DFT results

## Ti6MoCu [Pmmm]
r2SCAN meta-GGA results
a-axis lattice constant: 3.140 Å
lattice constant b: 6.065 Å
c lattice constant: 6.758 Å
crystal density: 5.763 g/cc
mean nearest-neighbor separation: 2.712 Å

## Ti2 W5 [C2/m], -1.6% [010] uniaxial strain
r2SCAN meta-GGA results
a-axis lattice constant: 10.07 Å
lattice constant b: 3.123 Å
c lattice constant: 7.150 Å
crystal density: 15.14 g/cc
mean nearest-neighbor separation: 2.705 Å
shortest bond length from Ti to its first coordination sphere: 2.736 Å

## Co2 Ge1 Pd1 Si2 [P4/mmm], 12 GPa
r2SCAN meta-GGA results
a-axis lattice constant: 2.703 Å
c lattice constant: 9.475 Å
crystal density: 8.473 g/cc
mean nearest-neighbor separation: 2.406 Å
shortest bond length from Pd to its first coordination sphere: 2.617 Å
first-shell Pd bond distance (max.): 3.121 Å

## C5H4N2O3S2 [P-1], 1 GPa
r²SCAN+D3(BJ) results
a-axis lattice constant: 5.678 Å
lattice constant b: 7.244 Å
c lattice constant: 8.778 Å
crystal density: 2.063 g/cc
mean nearest-neighbor separation: 1.232 Å
shortest bond length from S to its first coordination sphere: 1.731 Å
measured: C5H4N2O3S2 (P-1): a = 5.833, b = 7.459, c = 9.197 Å (293 K, X-ray diffraction, on the paper's own axes)

## Cu9 Ni1 [Cm], -3% [001] uniaxial strain
r2SCAN meta-GGA results
a-axis lattice constant: 15.60 Å
lattice constant b: 2.554 Å
c lattice constant: 5.820 Å
crystal density: 9.273 g/cc
mean nearest-neighbor separation: 2.481 Å
shortest bond length from Cu to its first coordination sphere: 2.473 Å

## Ge5Si5C2 [Cm], +0.8% uniaxial strain along [010]
r2SCAN meta-GGA results
a-axis lattice constant: 19.07 Å
lattice constant b: 3.667 Å
c lattice constant: 6.420 Å
crystal density: 4.130 g/cc
mean nearest-neighbor separation: 2.145 Å
shortest bond length from Si to its first coordination sphere: 1.976 Å

## chalcopyrite ZnSiP2 [I-42d]
r2SCAN meta-GGA results
a-axis lattice constant: 5.374 Å
c lattice constant: 10.46 Å
crystal density: 3.418 g/cc
mean nearest-neighbor separation: 2.280 Å
measured: a = 5.4, c = 10.44 Å, density 3.39 g/cm³ (X-ray)

## CdCr2Si2O8 [P-3c1]
PBE+U results
a-axis lattice constant: 5.157 Å
c lattice constant: 15.60 Å

## Cd3HgTe4 [Fmm2], +1.5% uniaxial strain along [110]
HSE06 hybrid DFT results
a-axis lattice constant: 9.280 Å
lattice constant b: 9.413 Å
c lattice constant: 13.01 Å
crystal density: 6.126 g/cc
mean nearest-neighbor separation: 2.843 Å
shortest bond length from Cd to its first coordination sphere: 2.843 Å

## As3 Be2 P1 Pb1 Sn1 [P1]
HSE06 hybrid DFT results
a-axis lattice constant: 5.582 Å
lattice constant b: 5.583 Å
c lattice constant: 6.861 Å
crystal density: 5.683 g/cc
mean nearest-neighbor separation: 2.312 Å

## Ga3 Sn1 Sr2 Zn4 [P-4m2], under biaxial strain of +2.4% in the (110) plane
r2SCAN meta-GGA results
a-axis lattice constant: 4.410 Å
c lattice constant: 11.21 Å
crystal density: 5.830 g/cc
mean nearest-neighbor separation: 2.758 Å
shortest bond length from Sr to its first coordination sphere: 3.308 Å
first-shell Sr bond distance (max.): 3.659 Å

## CaB2F8 [P-3m1], -0.8% biaxial strain in the (0001) plane
rev-vdW-DF2 results
a-axis lattice constant: 5.593 Å
c lattice constant: 5.048 Å
crystal density: 2.595 g/cc
mean nearest-neighbor separation: 1.484 Å
shortest bond length from B to its first coordination sphere: 1.373 Å
first-shell B bond distance (max.): 1.429 Å

## Cr1 Os1 Ru4 Ta6 [Immm], 6 GPa
r2SCAN meta-GGA results
a-axis lattice constant: 4.362 Å
lattice constant b: 6.364 Å
c lattice constant: 13.15 Å
crystal density: 15.76 g/cc
mean nearest-neighbor separation: 2.670 Å
shortest bond length from Ru to its first coordination sphere: 2.678 Å

## Al1 Ni3 Pd3 Ti5 [Imm2]
r2SCAN meta-GGA results
a-axis lattice constant: 4.149 Å
lattice constant b: 12.20 Å
c lattice constant: 6.751 Å
crystal density: 7.400 g/cc
mean nearest-neighbor separation: 2.580 Å
shortest bond length from Al to its first coordination sphere: 2.527 Å

## Ga3BN2P2 [P3m1], at 3 GPa
r2SCAN meta-GGA results
a-axis lattice constant: 3.370 Å
c lattice constant: 11.27 Å
crystal density: 4.645 g/cc
mean nearest-neighbor separation: 1.973 Å
shortest bond length from B to its first coordination sphere: 1.917 Å
first-shell B bond distance (max.): 2.003 Å

## Cu3Au-type TiIr3, 4 GPa
r2SCAN meta-GGA results
a-axis lattice constant: 3.835 Å
crystal density: 18.38 g/cc
mean nearest-neighbor separation: 2.712 Å
shortest bond length from Ir to its first coordination sphere: 2.712 Å
first-shell Ir bond distance (max.): 2.712 Å
relative volume variation: -1.213 %
measured: TiIr3 (L1_2, Pm-3m) at ambient pressure: a = 3.847 Å

## F1 Sm1 Te1 [P4/nmm]
DFT (PBEsol) results
a-axis lattice constant: 4.097 Å
c lattice constant: 7.603 Å
crystal density: 7.726 g/cc
mean nearest-neighbor separation: 2.737 Å

## Ga3 Ge2 Pb1 Sr3 Zn6 [Fmm2]
r2SCAN meta-GGA results
a-axis lattice constant: 6.179 Å
lattice constant b: 18.59 Å
c lattice constant: 11.00 Å
crystal density: 6.393 g/cc
mean nearest-neighbor separation: 2.722 Å

## N4 Nb2 V1 Zr1 [P2/m], ferromagnetic configuration
r2SCAN meta-GGA results
a-axis lattice constant: 5.364 Å
lattice constant b: 3.137 Å
c lattice constant: 5.431 Å
crystal density: 7.404 g/cc
mean nearest-neighbor separation: 2.187 Å
β (conventional cell): 109.5 deg

## Cr2 N4 Nb1 W4 Zr1 [I4mm], -2.4% [001] uniaxial strain
r2SCAN meta-GGA results
a-axis lattice constant: 4.336 Å
c lattice constant: 14.82 Å
crystal density: 12.87 g/cc
mean nearest-neighbor separation: 2.103 Å
shortest bond length from Cr to its first coordination sphere: 1.913 Å
first-shell Cr bond distance (max.): 1.955 Å

## Cd2 Ge1 La2 [Cmcm], -1.5% [100] uniaxial strain
r2SCAN meta-GGA results
a-axis lattice constant: 4.236 Å
lattice constant b: 28.62 Å
c lattice constant: 4.661 Å
crystal density: 6.763 g/cc
mean nearest-neighbor separation: 2.955 Å
shortest bond length from Cd to its first coordination sphere: 2.721 Å

## C1 Ge4 Si4 Sn1 [I-4m2]
r2SCAN meta-GGA results
a-axis lattice constant: 3.815 Å
c lattice constant: 27.43 Å
crystal density: 4.439 g/cc
mean nearest-neighbor separation: 2.313 Å
shortest bond length from Sn to its first coordination sphere: 2.560 Å
first-shell Sn bond distance (max.): 2.560 Å

## Ga1 In3 Se2 Te2 [R3m], under biaxial strain of +2.4% in the (0001) plane
HSE06+D3 results
a-axis lattice constant: 4.211 Å
c lattice constant: 51.23 Å
crystal density: 5.239 g/cc
mean nearest-neighbor separation: 2.716 Å
shortest bond length from Ga to its first coordination sphere: 2.610 Å
first-shell Ga bond distance (max.): 2.639 Å

## Zn2Ga3AlIn2 [Immm]
r2SCAN meta-GGA results
remark: doubtful: the k-mesh, or the interpolation on it, may be too coarse
a-axis lattice constant: 4.178 Å
lattice constant b: 4.205 Å
c lattice constant: 17.11 Å

## NiAs-type niobium monosulfide, 2.5 GPa
r2SCAN meta-GGA results
a-axis lattice constant: 3.280 Å
c lattice constant: 6.614 Å
crystal density: 6.736 g/cc
mean nearest-neighbor separation: 2.514 Å
shortest bond length from Nb to its first coordination sphere: 2.514 Å
first-shell Nb bond distance (max.): 2.514 Å
measured: NbS (NiAs type, P63/mmc) at ambient pressure: a = 3.32, c = 6.46 Å

## C12H4F4I2O2 [P-1]
r²SCAN+D3(BJ) results
a-axis lattice constant: 5.817 Å
lattice constant b: 6.088 Å
c lattice constant: 9.672 Å
crystal density: 2.566 g/cc
mean nearest-neighbor separation: 1.300 Å
measured: a = 5.778, b = 6.354, c = 10.013 Å (single crystal, 296 K, single-crystal X-ray diffraction, on the paper's own axes)

## FePd8Cu2 [C2/m]
DFT (PBEsol) results
a-axis lattice constant: 13.62 Å
lattice constant b: 3.846 Å
c lattice constant: 6.054 Å
crystal density: 11.29 g/cc
mean nearest-neighbor separation: 2.649 Å
β (conventional cell): 106.4 deg

## Ga5 Ni2 Rh1 Ru2 [R-3m]
r2SCAN meta-GGA results
a-axis lattice constant: 4.178 Å
c lattice constant: 25.72 Å
crystal density: 9.882 g/cc
mean nearest-neighbor separation: 2.517 Å
shortest bond length from Ga to its first coordination sphere: 2.483 Å
first-shell Ga bond distance (max.): 2.992 Å

## C36H30O6 [P-1]
HSE06+D3 results
a-axis lattice constant: 5.030 Å
lattice constant b: 7.456 Å
c lattice constant: 19.69 Å
crystal density: 1.357 g/cc
mean nearest-neighbor separation: 1.173 Å

## Na3TaF8 [C2/c], at 6 GPa
r2SCAN meta-GGA results
a-axis lattice constant: 11.09 Å
lattice constant b: 5.148 Å
c lattice constant: 10.62 Å
crystal density: 5.042 g/cc
mean nearest-neighbor separation: 2.041 Å
shortest bond length from Ta to its first coordination sphere: 1.974 Å
measured: Na3TaF8 (C2/c): a = 11.52, b = 5.38, c = 11.21 Å (X-ray diffraction, on the paper's own axes)

## C1 Ge3 Si2 [P3m1], +1.5% [0001] uniaxial strain
r2SCAN meta-GGA results
a-axis lattice constant: 3.684 Å
c lattice constant: 18.77 Å
crystal density: 4.306 g/cc
mean nearest-neighbor separation: 2.196 Å
shortest bond length from Ge to its first coordination sphere: 2.035 Å
first-shell Ge bond distance (max.): 2.493 Å

## Sr [Im-3m], +0.75% biaxial strain in the (111) plane
r2SCAN meta-GGA results
a-axis lattice constant: 4.833 Å
crystal density: 2.578 g/cc
mean nearest-neighbor separation: 4.160 Å
shortest bond length from Sr to its first coordination sphere: 4.160 Å
first-shell Sr bond distance (max.): 4.194 Å
lattice strain perpendicular to the (111) planes: -0.177 %
measured: unstrained Sr (β, bcc, Im-3m): a = 4.87 Å (above 547 C); unstrained Sr (γ, bcc, Im-3m): density 2.52 g/cm³ (high-temperature phase, actual measurement temperature unclear)